Simulation summary

## trigonal Ru5Rh in No. 164, (0001)-plane biaxial strain: -2.4%
DFT (PBEsol) results
calculated band gap: 0.0 eV

## monoclinic In5P3As2 in No. 8, [010] axis strained uniaxially by +2.4%
DFT (r2SCAN) results
maximum first-shell bond length around arsenic: 2.643 Å
avg. transverse strain εT: -0.665 %

## orthorhombic Ag3Cu2NiSn2 in No. 38, (010)-plane biaxial strain: -2.25%
optB88-vdW results
calculated band gap: 0.0 eV

## rhombohedral SnGe in No. 166
DFT-LDA results
remark: doubtful
N(E) within ~0.2 eV of EF: 0.079 states/eV per atom

## cubic SiGe7 in No. 215, (111)-plane biaxial strain: -1.6%
Tersoff (force field) results
energy relative to the unstrained structure: 6.911 meV per atom
mean biaxial stress (tension positive): -3.181 GPa

## tetragonal BaTiO3 in No. 99, (001)-plane biaxial strain: +1.5%
DFT (PBE) results
lattice constant a: 4.056 Å
cell parameter along the c axis: 4.128 Å
ρ_calc: 5.702 g cm⁻³
mean nearest-neighbor separation: 2.109 Å
minimum first-shell coordination distance d_min of Ti: 1.823 Å
maximum first-shell bond length around titanium: 2.035 Å
measured: unstrained BaTiO3 (P4mm): a = 3.99 Å, density 6.017 g/cm³ (theoretical (fully dense) density)

## orthorhombic In2GaAs3 in No. 44, (001)-plane biaxial strain: +1%
SevenNet-l3i5 (machine-learned potential) results
remark: without LO-TO splitting
highest phonon wavenumber at q = 0 (without LO–TO splitting): 219 cm-1

## orthorhombic MgCd2ZnSe4 in No. 38, [100] axis strained uniaxially by -3.6%
DFT (PBEsol) results
atomic volume: 26 Å³/atom

## orthorhombic ZrTiSi2 in No. 65
DFT (PBE) results
atomic volume: 16 Å³/atom

## tetragonal SrCaTe2 in No. 123
DFT (r2SCAN) results
reciprocal of the direction-averaged inverse hole effective mass: 0.365 mₑ
Hill shear modulus: 24.07 GPa
modulus of elasticity (Hill average): 59.40 GPa
elastic modulus C11: 67.56 GPa
elastic modulus C12: 31.31 GPa

## Ca3SO6 in P21/m
DFT-LDA results
E_f: -2.7 eV/atom

## hexagonal ScHf5 in No. 189
DFT (r2SCAN) results
E_f: 0.0 eV/atom

## trigonal Cu2ScAlO4 in No. 164
r2SCAN+rVV10 results
atomic volume: 11 Å³/atom

## trigonal In3GaSe3S in No. 156
PBE+D3(BJ) results
lattice constant a: 3.927 Å
cell parameter along the c axis: 16.29 Å
ρ_calc: 5.213 g cm⁻³
mean nearest-neighbor separation: 2.586 Å
minimum first-shell coordination distance d_min of S: 2.545 Å
maximum first-shell bond length around sulfur: 2.545 Å

## monoclinic In5Al3N8 in No. 12, (010)-plane biaxial strain: -0.5%
DFT (r2SCAN) results
lattice constant a: 10.89 Å
unit cell dimension b: 6.311 Å
cell parameter along the c axis: 5.404 Å
ρ_calc: 7.266 g cm⁻³
mean nearest-neighbor separation: 2.153 Å
minimum first-shell coordination distance d_min of N: 2.094 Å

## hexagonal WMoS2Se2 in No. 187, [1-100] axis strained uniaxially by +1.5%
PBE+D3(BJ) results
avg. transverse strain εT: -0.256 %

## hexagonal WAsF in No. 187, using the WPF cell parameters
rev-vdW-DF2 results
mean nearest-neighbor separation: 2.491 Å
average distance from the As site to its 9 nearest neighbors: 2.771 Å

## orthorhombic Cs5Cl3Br2 in No. 71
PET-OMat-S (machine-learned potential) results
atomic volume: 47 Å³/atom

## rhombohedral Ru4Ge3Si in No. 146
PET-MAD-S 1.6+D3(BJ) (machine-learned potential) results
elastic modulus C44: 59.66 GPa

## Bi3SbTe6 in R3m
DFT (r2SCAN) results
calculated band gap: 0.6 eV

## rhombohedral SrAl2TiO6 in No. 155
DFT (PBEsol) results
reciprocal of the direction-averaged inverse hole effective mass: 1.334 mₑ

## monoclinic Cu2Ga2S3Se in No. 5
DFT (PBE) results
calculated minimum direct band gap: 0.590 eV
measured: CuGaS1.5Se0.5 (alloy, I-42d): band gap 2.29 eV (experimental value quoted from Samanta)

## monoclinic Y3AlO6 in No. 8
r2SCAN+D3(BJ)-ATM results
remark: doubtful
reciprocal of the direction-averaged inverse hole effective mass: 1.403 mₑ

## tetragonal Fe3Co2 in No. 123
DFT (PBE) results
atomic volume: 12 Å³/atom

## cubic Ni4Mn3Al in No. 229
DFT (PBE) results
net spin moment: 1.6 Bohr magnetons per atom

## monoclinic Na2CO3
DFT (PBE) results
remark: doubtful
lowest zone-center optical phonon frequency (negative if imaginary): -81.84 cm-1

## CaCdZnSb2 in P3m1, -2% biaxial strain in the (0001) plane
DFT (PBEsol) results
atomic volume: 26 Å³/atom

## rhombohedral InGaAl2O6 in No. 146, (0001)-plane biaxial strain: -1.2%
DFT (PBE) results
ε⊥ (normal to the (0001) plane): 0.783 %

## cubic CsTlCl3 in No. 225, [110] axis strained uniaxially by +1%
DFT (r2SCAN) results
atomic volume: 35 Å³/atom

## tetragonal Si5C3Ge2 in No. 119
DFT (PBE) results
calculated band gap: 0.0 eV

## tetragonal HfO2 in No. 137
DFT (r2SCAN) results
bulk modulus: 203 GPa
measured: HfO2 (PbCl2 type, Pnma): bulk modulus 340 GPa

## Sr2H2ClBr in P4mm, +1.6% uniaxial strain along [100], other dimensions held
PET-MAD-S 1.6+D3(BJ) (machine-learned potential) results
energy relative to the unstrained structure: 1.211 meV per atom
uniaxial stress σ (positive in tension): 1.187 GPa